Computed values

Al2AsInP2 (space group No. 156)
functional: PET-MAD-S 1.6 (machine-learned potential)
formation energy per atom: -0.5 eV per atom

HfSiW (space group No. 156)
functional: DFT (r2SCAN)
formation energy per atom: 0.1 eV per atom

Al5MoNbTi (space group No. 123)
functional: DFT-PBEsol
formation energy per atom: -0.3 eV per atom

N2TaV (space group No. 187)
functional: PET-OMAD-S (machine-learned potential)
formation energy per atom: -1.3 eV per atom

P-AlCTi3
functional: DFT-PBE
formation energy per atom: -0.6 eV per atom

NRuW (space group No. 129)
functional: DFT (r2SCAN)
formation energy per atom: -0.1 eV per atom

silver indium telluride chalcopyrite
functional: LAK
remark: doubtful: it includes the strain energy of another functional's geometry
formation energy per atom: -0.4 eV per atom
measured: formation enthalpy -115 kJ/mol (at 298 K, by electromotive force measurements)

Al2CuRh (space group No. 123)
functional: MACE-MPA-0 (machine-learned potential)
formation energy per atom: -0.7 eV per atom

NbWAlC (space group P63mc)
functional: MACE-MPA-0 (machine-learned potential)
formation energy per atom: -0.3 eV per atom

CoNiSn2 (space group P4/mmm)
functional: PET-OMat-S (machine-learned potential)
formation energy per atom: 0.1 eV per atom

BCaNNi (space group No. 129)
functional: DFT (r2SCAN)
formation energy per atom: -1.0 eV per atom

rutile-type ruthenium dioxide
functional: r²SCAN+D3(BJ)
formation energy per atom: -1.2 eV per atom
measured: formation enthalpy -72.8 kcal/mol (298 K)

Hf2ZrNbN4 (space group I-4m2)
functional: RPBE
formation energy per atom: -1.4 eV per atom

Al2PSb (space group No. 160)
functional: DFT-PBEsol
formation energy per atom: -0.3 eV per atom

Li7Mg (space group P-6m2)
functional: DFT-PBEsol
formation energy per atom: 0.0 eV per atom

AgNb3 (space group No. 65)
functional: SevenNet-0 (machine-learned potential)
formation energy per atom: 0.1 eV per atom

rutile osmium dioxide
functional: DFT-PBE
formation energy per atom: -0.9 eV per atom
measured: formation enthalpy -295.8 kJ/mol (298.15 K, solid-electrolyte emf with DSC heat capacity)

In2GaN3 (space group Immm)
functional: MACE-MPA-0 (machine-learned potential)
formation energy per atom: 0.2 eV per atom

GaBP2 (space group P3m1)
functional: DFT (LDA)
formation energy per atom: -0.1 eV per atom

Ga3Ni2 (space group No. 164)
functional: DFT (LDA)
remark: doubtful: it includes the strain energy of another functional's geometry
formation energy per atom: -0.5 eV per atom

HfN4Nb2Ta (space group No. 187)
functional: DFT-PBEsol
formation energy per atom: -1.4 eV per atom

cubic tantalum carbide
functional: DFT (r2SCAN)
formation energy per atom: -0.7 eV per atom
measured: formation enthalpy -34.6 kcal/mol (298 K)

AsGa2P (space group No. 166)
functional: PET-OMat-S (machine-learned potential)
formation energy per atom: 0.0 eV per atom

TaNbWC3 (space group I4mm)
functional: PET-OMAD-S (machine-learned potential)
formation energy per atom: -0.4 eV per atom

HfN3Zr2 (space group No. 139)
functional: optB88-vdW
formation energy per atom: -2.0 eV per atom

magnesium germanium nitride (space group No. 166)
functional: DFT-PBE
remark: doubtful: it includes the strain energy of another functional's geometry
formation energy per atom: -0.5 eV per atom

C2HfSn (space group No. 115)
functional: AM05
formation energy per atom: 0.3 eV per atom

LuInO3 (space group R-3c)
functional: SevenNet-l3i5 (machine-learned potential)
formation energy per atom: -2.5 eV per atom

Al2Mo (space group No. 191)
functional: rSCAN
remark: doubtful: it includes the strain energy of another functional's geometry
formation energy per atom: -0.2 eV per atom

TaTiAl6 (space group Cmmm)
functional: RPBE
formation energy per atom: -0.4 eV per atom

barium nitride hydride (space group No. 166)
functional: PET-OMAD-S (machine-learned potential)
formation energy per atom: -0.6 eV per atom

Mo3N4Ru (space group No. 187)
functional: r²SCAN+SOC
formation energy per atom: -0.1 eV per atom